Calculated properties

| Compound | Space group | Functional | Remark | Heat of formation [eV/atom] | measured |
|---|---|---|---|---|---|
| HfPd6Zn5 | Cmmm | HSE06 | doubtful: it includes the strain energy of another functional's geometry | -0.74 | - |
| ordered BaAs1.5P1.5 | Cm | PET-OMat-S (machine-learned potential) | - | -0.61 | - |
| Ta5RhPt4 | P4/mmm | MACE-MPA-0 (machine-learned potential) | - | -0.62 | - |
| Zr2TaGe2 | P4/mbm | PBEsol | - | -0.80 | - |
| GeRhTe3 | R-3 | r2SCAN+D3(BJ) | - | -0.30 | - |
| Cs2RbFeF6 | Fm-3m | PBEsol | - | -2.61 | - |
| Ta2Ti3NbW8Cr2 | Pm | r2SCAN | - | 0.07 | - |
| BaSrPdAg | F-43m | PBEsol | - | -0.33 | - |
| Hf5NbN6 | R32 | WC | doubtful: it includes the strain energy of another functional's geometry | -1.80 | - |
| Ir2P3N | P2_1 | AM05 | doubtful: it includes the strain energy of another functional's geometry | -0.35 | - |
| KAuSe | Cmcm | HSE06 | - | -0.82 | - |
| Al7P4Sb2As | P1 | r2SCAN | - | -0.55 | - |
| Ta5Rh4Pt | P4/mmm | PET-OMat-S (machine-learned potential) | - | -0.50 | - |
| Pt2ZnSi2 | C2/m | MACE-MPA-0 (machine-learned potential) | - | -0.50 | - |
| β-Mn2V2O7 | C2/m | HSE06 | - | -2.34 | - |
| CdHg6SeTe6 | Imm2 | r2SCAN | - | -0.26 | - |
| Sr2Ni2SnGe3 | Cm | HSE06 | doubtful: it includes the strain energy of another functional's geometry | -0.50 | - |
| PtCu6 | R-3 | r2SCAN | - | -0.08 | - |
| LaLu5IrTe2 | Amm2 | PBEsol | - | -0.78 | - |
| ordered Hf0.5Ti0.5O2 | I4_1md | r2SCAN | - | -3.52 | HfTiO4 (orthorhombic alpha-PbO2 type, disordered, Pbcn): formation enthalpy -2034 kJ/mol (powder, 298 K, oxide-melt solution calorimetry with tabulated oxide enthalpies) |
| MgCd3S2Se2 | R3m | r2SCAN+D3(BJ)-ATM | doubtful: it includes the strain energy of another functional's geometry | -0.98 | - |
| ordered Sr2.5Ca0.5Sn5 | Amm2 | PBEsol | - | -0.63 | - |
| BaBF5 | Pmn2_1 | PBEsol+D3 | doubtful: it includes the strain energy of another functional's geometry | -3.54 | - |
| FrLuS2 | R-3m | PBEsol | - | -1.80 | - |
| SrPb2I2Br4 | Pm | PET-OMat-S (machine-learned potential) | doubtful: it includes the strain energy of another functional's geometry | -1.34 | - |
| PdPt2NiS8 | C2/m | LDA | doubtful: it includes the strain energy of another functional's geometry | -0.48 | - |
| LuCu2O4 | I4_1/a | SevenNet-l3i5 (machine-learned potential) | - | -1.70 | - |
| Y2Sc3GaN6 | C2/m | r2SCAN+SOC | - | -1.68 | - |
| Na2MgSnSe4 | I-4 | MS1 | doubtful: it includes the strain energy of another functional's geometry | -0.98 | - |
| CuIn6Sb2 | P-62m | LDA | doubtful: it includes the strain energy of another functional's geometry | 0.07 | - |
| Ag8P | I4/mmm | HSE06 | doubtful: it includes the strain energy of another functional's geometry | 0.09 | - |
| TiMnSb | P4/nmm | GAM | - | -0.02 | - |